Computed values

DFT (PBEsol) run on Cd3LiO4Rb (Cm, #8), +1% strain along the [010] axis, no transverse cell relaxation finished: energy relative to the unstrained structure = 0.515 meV per atom, uniaxial stress (tension positive) = 1.073 GPa
DFT (PBEsol) run on B4TaTi (P6/mmm, #191) finished: volume = 9 Å3/atom
GLLB-SC run on Cd4SSe2Te (P-4m2), at 6 GPa finished: calculated lowest direct band-gap energy E_dir = 1.503 eV
SevenNet-l3i5 (machine-learned potential) run on Sc5Co4Ni (P4/mmm), +0.8% uniaxial strain along [100] finished: minimum optical phonon frequency ω_min at the Γ point (imaginary modes negative) = 45.87 cm-1
DFT (PBEsol) run on MgZrAu2 (P63/mmc) finished: ΔEf = -0.6 eV per atom
DFT (LDA) run on In2N6Sc3Y (P3m1, #156) finished: ΔEf = -1.5 eV per atom
PET-OMat-S (machine-learned potential) run on GaNZr2 (R-3m, #166) finished: ΔEf = -1.2 eV per atom
DFT (PBEsol) run on SrCuPb (I41md) finished: volume = 27 Å3/atom
DFT (PBEsol) run on Ca2Sc3GaTe8 (Pm) finished: hole conductivity effective mass (directional harmonic mean) = 0.446 m0
mBEEF run on CsRbSe (P42/mmc) finished: volume = 48 Å3/atom
DFT (r2SCAN) run on AlB2-type VB2 (P6/mmm), +3% uniaxial strain along [0001], other dimensions held finished: mean density of states in a window of roughly ±0.2 eV centred on EF = 0.419 states/eV per atom, avg. Fermi velocity vF = 4.778 10⁵ m/s, energy relative to the unstrained structure = 10.57 meV per atom, uniaxial stress (tension positive) = 14.23 GPa
DFT (PBEsol) run on KTaO3 (Cmmm) finished: average high-frequency dielectric constant = 4.824, orientationally averaged refractive index in the long-wavelength limit = 2.196 [expt.: KTaO3 (Pm-3m): electronic permittivity = 4.3 (single crystal, infrared reflectivity); KTaO3 (cubic perovskite, Pm-3m): refractive index = 2.24 (single crystal, paraelectric phase)]
DFT (r2SCAN) run on Cs4I2O (I4/mmm, #139) (remark: without LO-TO splitting) finished: ω_max(Γ) = 209 cm-1
MACE-MPA-0 (machine-learned potential) run on HfMnO3 (R-3, #148) finished: GH = 48.06 GPa, Young's modulus (Voigt–Reuss–Hill average) = 130.8 GPa, Poisson's ratio νH in the Hill approximation = 0.360, vL (polycrystal) = 5.489 km s⁻¹, transverse sound velocity vt of the polycrystalline aggregate = 2.566 km s⁻¹, Debye temperature derived from elastic moduli = 367.6 K
DD-r2SCANH run on Al2Se5 (C2/m, #12), -3% strain along the [010] axis, no transverse cell relaxation (remark: doubtful: the step to a band edge, which was taken from another method's bands, may not hold here) finished: calculated lowest direct band-gap energy E_dir = 2.561 eV
DFT (PBEsol) run on As4Ge2K3Rb (Cm, #8) finished: volume = 31 Å3/atom
DFT (r2SCAN) run on AgHg2InSe4 (I-42m, #121) (remark: without LO-TO splitting) finished: ω_max(Γ) = 200 cm-1
HISS run on SbScSe (I4/mmm, #139) finished: volume = 23 Å3/atom
DFT (r2SCAN) run on Ag2BeGeO4 (I-4, #82) finished: volume = 12 Å3/atom
HSE12s run on AlGaNi (Amm2, #38) finished: calculated VBM–CBM gap = 0.0 eV
HISS run on Ge2Lu2O7 (C2/m, #12) finished: calculated lowest direct band-gap energy E_dir = 6.844 eV, hole conductivity effective mass (directional harmonic mean) = 2.369 m0, GH = 60.51 GPa, Young's modulus (Voigt–Reuss–Hill average) = 160.0 GPa, Poisson's ratio νH in the Hill approximation = 0.322, vL (polycrystal) = 5.824 km s⁻¹
DD-RSH-CAM run on 3C-CSi, [110]–[001] shear strain: +1.5% finished: calculated lowest direct band-gap energy E_dir = 5.890 eV [expt.: unstrained CSi (3C, F-43m): smallest direct gap = 6.0 eV (298 K)]
EAM (force field) run on Pt8AgAu (P2/m) finished: volume = 15 Å3/atom
DFT (r2SCAN) run on Mo3Ni (Pm-3n), on the lattice of Ta3Ni finished: average nearest-neighbor distance ⟨dNN⟩ = 2.607 angstrom, Mo-site bond length averaged over the 14 nearest neighbours = 2.943 angstrom